Computed values

| crystal | space group | system | method | remark | result | experiment |
|---|---|---|---|---|---|---|
| Na4HgP2 | R-3m | - | PBEsol | - | electron effective mass 0.22 mₑ | - |
| Pd₂Ni | P3̄m1 | - | PET-OMat-S (machine-learned potential) | without LO-TO splitting | highest Γ-point phonon frequency 236 cm^-1 | - |
| MgBi₂O₄ | C2/m | at 3 GPa | r²SCAN0+SOC | - | calculated E_g^dir 4.311 eV | - |
| In₂Ga₅P₅Sb₂ | R3m | at 1.5 GPa | r2SCAN | - | volume strain ε_V -2.086 % | - |
| BeCd4S5 | I-4 | - | PBEsol | - | hole conductivity effective mass (directional harmonic mean) 0.357 mₑ | - |
| GaBr₂ | Cm | - | r²SCAN+rVV10 | doubtful: two programs disagree under rev-vdW-DF2 | a 7.976 angstrom; b-axis length 9.587 angstrom | - |
| LiFeBr2I2 | C2 | -1.5% biaxial strain in the (001) plane | rSCAN | - | largest local spin magnetic moment μ_spin 3.714 μB | - |
| RbMnVF₆ | P312 | - | MACE-MPA-0 (machine-learned potential) | - | c44 8.23 GPa; VRH Poisson's ratio 0.301; speed of sound (longitudinal, polycrystalline) 3.680 km/s; polycrystalline transverse sound velocity 1.964 km/s; elastic Debye temperature θ_D 245.8 K | - |
| Cd4SnSe5 | I-4 | on the lattice of Cd4ZnSe5 | HSE06 | - | average nearest-neighbor distance 2.597 angstrom; mean distance between the tin site and the 4 closest atoms 2.804 angstrom | - |
| ordered MgSe₀.₇₅S₀.₂₅ | P4̄3m | - | GAM | - | calculated E_g^dir 2.715 eV | - |
| Sc5Ga4 | C2/m | - | r2SCAN | - | elastic Debye temperature θ_D 267.9 K | - |
| Pb₂Zn₃STe₄ | R3m | - | optPBE-vdW | - | calculated E_gap 0.18 eV | - |
| Zr₄Ti₄CuAg₃ | Cm | +3% biaxial strain in the (010) plane | PET-OMat-S (machine-learned potential) | - | atomic volume 19.4 Å^3/atom | - |
| C₄H₈N₁₀O₈ | P1̄ | -0.8% biaxial strain in the (010) plane | HSE06+D3(BJ) | doubtful | electron effective mass 4.05 mₑ | - |
| PtNi | R3̄m | spins alternating (10-11) planes | r2SCAN | - | density of states within about 0.4 eV of the Fermi energy 1.107 states/eV per atom; largest local spin magnetic moment μ_spin 0.841 μB | Ni0.5Pt0.5 (alloy, Fm-3m): ordered moment 0.28 μB (for Ni, magnetic diffuse neutron scattering) |
| CdTi₂Mo | P4/mmm | - | PBEsol | - | lowest optical phonon frequency at Γ (imaginary shown as negative) 127.7 cm^-1 | - |
| ScNbO₄ | C2/c | - | WC | doubtful: it includes the strain energy of another functional's geometry | relative energy E_rel (reference: P4̄m2 structure) -87.09 meV atom⁻¹ | - |
| BeHgCuTe₃ | Imm2 | - | PET-OMat-S (machine-learned potential) | - | bulk modulus 46 GPa | - |
| NaMnSi2O6 | C2/c | spins ferromagnetic | HSE06 | - | largest local spin magnetic moment μ_spin 3.303 μB | - |
| Pd₂CuIn | P4/mmm | +1% biaxial strain in the (110) plane | r2SCAN | - | atomic volume 15.4 Å^3/atom | - |
| BaSr3O8 | Pmm2 | +3.38% shear strain between [001] and [100] | PET-MAD-S 1.6 (machine-learned potential) | doubtful: it relaxed to a cell whose proportions differ from the given one's by over 8% | E(ε) − E(0) 2.628 meV atom⁻¹; shear stress 1.370 GPa | - |
| TaCuSi | P6₃/mmc | - | OFR2 | - | density of states within about 0.2 eV of the Fermi energy 0.302 states/eV per atom | - |
| YMn₂PbSi | I4mm | - | PBEsol | not the ground state; doubtful | MAE (positive for easy axis) 0.378 meV atom⁻¹; magnetocrystalline anisotropy energy density (positive for an easy axis) 3.374 MJ/m³ | - |
| MoFe₄Au | F4̄3m | +1% biaxial strain in the (001) plane | EAM (force field) | - | E(ε) − E(0) 2.342 meV atom⁻¹; direction-averaged in-plane stress σ_ip (positive for tension) 2.820 GPa | - |